DFT results

aluminum monoxycarbide (P-4m2, tetragonal), Si incorporated on the C sublattice, 1 of 8 replaced by HSE06 -> calculated largest gap near EF 1.024 eV, calculated E_gap (HOMO-LUMO) 1.024 eV
SrBiO3 (R3), N substituting for O (site 1 of 2), 4.17% N by PBEsol -> total magnetization of the cell 0.999 μB, max. atomic spin moment ms 0.242 μB
Sc3SeTe2 (C2/m, monoclinic) by r²SCAN -> lattice constant a 7.007 Å, b-axis length 12.38 Å, c 4.072 Å, ρ_calc 5.416 g/cm³, average nearest-neighbor distance 2.766 Å, average bond length from Te to its 6 closest atoms 2.982 Å
Ta3V7Ge6 (P-62m, hexagonal), C incorporated on the Ge sublattice (next to 2 Ge, 2 Ta and 7 V), 1 of 12 replaced by r2SCAN+SOC -> N(E) within ~0.4 eV of EF 0.595 states/eV per atom
CuInSn2 (P4/mmm, tetragonal), Ga incorporated on the In sublattice, doped with 25% gallium by PBEsol (remark: doubtful: the k-mesh, or the interpolation on it, may be too coarse) -> N(E) within ~0.4 eV of EF 0.407 states/eV per atom
In2B2PAs3 (Cm), neutral As-on-B antisite (site 1 of 2), 32-atom cell, from the pure elements by HSE06 (remark: doubtful: it includes the strain energy of another functional's geometry) -> E_f 0.5 eV
FeMn2S4 (Cm, monoclinic), neutral Fe interstitial, supercell size: 28 atoms, reference: pure elements by PET-OMat-S (machine-learned potential) (remark: doubtful) -> E_f 0.7 eV
NiTaO4 (100) surface (I41md, tetragonal), film thickness 9.8 Å by SOGGA (remark: doubtful: it includes the strain energy of another functional's geometry) -> surface energy γ 0.9 J/m^2
LaIrRhSb2 (100) surface (P4/nmm, tetragonal), film thickness 6.8 Å by vdW-DF-cx -> N(E) within ~0.2 eV of EF 0.813 states/eV per atom
BeZn2TeSe2 (Cm, monoclinic) by mBEEF -> reciprocal of the direction-averaged inverse hole effective mass 0.350 m_0
Mg6MnGa2 (P-62m), (10-10) surface, 6.9 Å film by r²SCAN (remark: not the ground state) -> work function 3.9 eV
Zn3Al2Si3N8 (Pm, monoclinic), O incorporated on the N sublattice (site 6 of 8), 1 of 16 replaced by r2SCAN+D3(BJ)-ATM -> substitutional energy -0.8 eV
Ca2Zn6Si3 (P31m, trigonal), neutral Zn-on-Ca antisite, 33 atoms per supercell by PBEsol (remark: doubtful: the cell's symmetry or starting geometry may have kept it from a lower structure) -> N(E) within ~0.4 eV of EF 0.266 states/eV per atom
D019 Mn3Ge, Ni incorporated on the Ge sublattice, 1 of 6 replaced by PBEsol -> N(E) within ~0.4 eV of EF 1.250 states/eV per atom, spin polarization near EF 36.27 %, total magnetization of the cell 18.56 μB, max. atomic spin moment ms 1.566 μB
NbCr2SeS5 (Cm) by HSE06 -> calculated energy band gap 0.0 eV
Ca4LaSe5 (001) surface (I4/mmm, tetragonal), film thickness 14.8 Å by r²SCAN -> N(E) within ~0.2 eV of EF 0.163 states/eV per atom
2Ha-tantalum diselenide, Ge incorporated on the Ta sublattice, 1 of 8 replaced by TASK (remark: doubtful: the cells may differ in a second way, such as a distortion that only some of them made, so their differences needn't come from the stated change) -> N(E) within ~0.4 eV of EF 0.467 states/eV per atom
Ga4Al3P7 (Imm2), In substituting for Ga (site 2 of 2), 1 in 8 by r²SCAN -> lattice constant a 3.888 Å, b-axis length 27.21 Å, c 5.490 Å, mean distance between the dopant and its 4 nearest neighbours 2.516 Å, change in average atomic volume 1.715 %
Sr3CaIrO6 (R-3c, rhombohedral), N incorporated on the O sublattice, 1 of 24 replaced by r²SCAN -> total magnetization of the cell 5 μB, max. atomic spin moment ms 0.665 μB
2H-tungsten ditelluride (P63/mmc, hexagonal), Ge incorporated on the Te sublattice, 1 of 16 replaced by HSE06 -> calculated largest gap near EF 0.735 eV, calculated E_gap (HOMO-LUMO) 0.735 eV; vs observed: WTe2 (1T' monolayer, Pmn21): band gap = 0.06 eV (monolayer, film, ARPES)
SrPd4Bi2 (P42/mnm), (001) surface, 10.9 Å film by r2SCAN+SOC -> N(E) within ~0.2 eV of EF 0.627 states/eV per atom
NaBeP (P-6m2, hexagonal), Al incorporated on the Be sublattice, doped with 12.5% aluminum by DSH -> calculated E_gap (HOMO-LUMO) 0.000 eV
BaRu2O6 (Pbam) by r²SCAN -> cell volume per atom 13 Å³ per atom
SnTaVS6 (Cm, monoclinic), 2D sheet, 2-layer slab by MS-B86bl (remark: doubtful: the average over energy may be far from the value at the Fermi level itself, and can even change the other way) -> N(E) within ~0.2 eV of EF 0.136 states/eV per atom
FeIn2O4 (I41/amd) by PBEsol+DMFT -> maximum long-time d-shell magnetic moment in the paramagnetic phase 3.846 μB, highest instantaneous on-site magnetic moment of the d electrons 3.867 μB
Cu2ZnO4 (R3m, rhombohedral), Al incorporated on the Zn sublattice (6-fold site), 1 of 4 replaced by HSE06 -> substitutional energy -5.1 eV
MoGeSi (110) surface (P4/mmm, tetragonal), film thickness 6.9 Å by HSE06 (remark: doubtful: it includes the strain energy of another functional's geometry) -> surface energy γ 2.2 J/m^2
V4MnAl (P4/mmm, tetragonal), Zr incorporated on the vanadium sublattice (next to 4 Al, 1 Mn and 9 V), 1 of 16 replaced by vdW-DF-cx (remark: doubtful: it includes the strain energy of another functional's geometry) -> substitutional energy 0.5 eV
HfZr2S6 (R-3, rhombohedral), 2D sheet, number of layers: 1 by N12-SX -> valence band maximum below the vacuum level 7.0 eV
CaYSe2 (P4/mmm), S substituting for Se (next to 4 Ca and 2 Y), 5% S by PBEsol -> N(E) within ~0.4 eV of EF 0.303 states/eV per atom
Ba2ZnO3 (C2/c, monoclinic), Pd incorporated on the Zn sublattice, 1 of 4 replaced by HSE06 -> calculated largest gap near EF 2.717 eV, calculated E_gap (HOMO-LUMO) 2.717 eV
ZrPd2Cu (001) surface (Pmmn, orthorhombic), film thickness 9.7 Å by r²SCAN -> N(E) within ~0.2 eV of EF 0.544 states/eV per atom